DFT results

Calculations on monoclinic B4C (boron carbide) in #8 with revPBE+D3 yield a formation energy of -0.1 eV/atom. In experiments on B4C (R-3m), the formation enthalpy is -71 kJ/mol (298 K). With DFT-HSE06, we obtain for MgO in Fm-3m a highest phonon at Γ with LO-TO splitting of 722 cm⁻¹ and a LO phonon at Γ of 722 cm⁻¹. Experimentally, it has a zone-centre LO phonon of 720 cm⁻¹ (B1 (NaCl), periclase, approximate value, IR reflectance). With HSEsol, we obtain for orthorhombic BiPbO2Cl in #63 a volume of 19 Å³/atom. Experiment gives it a volume of 19.49 Å³/atom (diffraction). Calculations on tetragonal YbVO4 (ytterbium orthovanadate) in #141 with rev-vdW-DF2 yield a volume of 13 Å³/atom. In the lab, it shows a volume of 12.87 Å³/atom (diffraction). Calculations on hexagonal Ca5(PO4)3F (calcium fluoride phosphate) in #176 with r²SCAN0 yield an elastic constant C33 of 201 GPa, an elastic constant C44 of 38.0 GPa and an elastic constant C66 of 54.1 GPa. Experimentally, it has a C33 of 185.7 GPa (ultrasonic), a C44 of 44.3 GPa (fluorapatite, 298 K) and a C66 of 50.87 GPa (fluorapatite, single crystal, 298 K, natural Durango crystal, adiabatic, ultrasonic pulse superposition). Calculations on LiBaF3 in Pm-3m (on the r2SCAN+rVV10 structure) with DFT-r2SCAN (remark: of the electrons alone, at long wavelengths) yield a refractive index of 1.59 and a birefringence of 0.000. As measured, it has a refractive index of 1.544 (powder, at 589 nm, grain immersion). With r²SCAN, at 300 K with vibrations, we obtain for cubic Lu2O3 (lutetium oxide) in #206 a volume of 14 Å³/atom. In the lab, it shows a volume of 14.04 Å³/atom (diffraction). With optB88-vdW, we obtain for Cu2SnS3 in Cc a lattice constant a of 6.709 Å, a lattice constant b of 11.621 Å, a lattice constant c of 6.740 Å and a cell angle β of 109.68 degrees. Experiment gives it a = 6.66, b = 11.54, c = 6.66 Å (powder, XRD, on the paper's own axes).